{"compound": "orthorhombic CaRhSn2", "space_group": "Cmcm, orthorhombic", "system": "(001) surface, d_slab = 14.9 Å", "method": "r2SCAN+SOC", "remark": "doubtful", "N(E) within ~0.2 eV of E_F [states/eV per atom]": 0.415}
{"compound": "SnTaVS6", "space_group": "Cm", "method": "OFR2", "N(E) within ~0.2 eV of E_F [states/eV per atom]": 0.237, "electron spin polarization in an energy window around E_F [%]": 73.65, "highest spin moment of any atom [Bohr magnetons]": 1.551}
{"compound": "Mg4CuIn", "space_group": "C2/c", "system": "(001) surface, 9.9 Å film", "method": "HSE06", "N(E) within ~0.2 eV of E_F [states/eV per atom]": 0.360}
{"compound": "tetragonal Cu2ZnAlSe4", "space_group": "I-42m, tetragonal", "system": "Cd(Al), sublattice concentration 1/4", "method": "r2SCAN", "substitution energy [eV]": 1.65}
{"compound": "tetragonal BaMgBiF", "space_group": "P4/nmm, tetragonal", "system": "(100) surface, d_slab = 11.6 Å", "method": "PBEsol", "ionization potential (IP) [eV]": 3.31}
{"compound": "monoclinic Sn5HgSe6", "space_group": "C2/m, monoclinic", "system": "(010) surface, d_slab = 18.8 Å", "method": "optPBE-vdW", "N(E) within ~0.2 eV of E_F [states/eV per atom]": 0.228}
{"compound": "LaY3O6", "space_group": "R3", "system": "neutral Y vacancy (site 3 of 3), 70-atom cell", "method": "LDA", "total magnetic moment per cell [Bohr magnetons]": 3, "highest spin moment of any atom [Bohr magnetons]": 0.610}
{"compound": "orthorhombic Au3SnBiSb", "space_group": "Cmcm, orthorhombic", "method": "AM05", "remark": "doubtful: it includes the strain energy of another functional's geometry", "E_form [eV/atom]": -0.06}
{"compound": "Cd2SnO4", "space_group": "C2/m", "method": "r2SCAN+rVV10", "average volume per atom [Å^3/atom]": 13.1, "measured": "Cd2SnO4 (Pbam): volume 12.51 Å³/atom (diffraction)"}
{"compound": "rhombohedral Ba3MgLa3Se8", "space_group": "R-3m, rhombohedral", "system": "neutral Vac(La), 30-atom cell, μ_i = μ_i(pure element)", "method": "HSE06", "remark": "doubtful: it includes the strain energy of another functional's geometry", "energy of formation [eV]": 5.09}
{"compound": "ZnGa2SnN4", "space_group": "Pmm2", "system": "neutral Ga vacancy, 32-atom cell", "method": "HSE06", "computed energy separation between the highest filled and lowest empty states [eV]": 0.616, "total magnetic moment per cell [Bohr magnetons]": 3, "highest spin moment of any atom [Bohr magnetons]": 0.696}
{"compound": "monoclinic Zn2Si2PAs3", "space_group": "C2, monoclinic", "system": "Sn(Si), sublattice concentration 1/12", "method": "r2SCAN", "computed maximum gap around the Fermi energy [eV]": 1.433, "computed energy separation between the highest filled and lowest empty states [eV]": 1.433}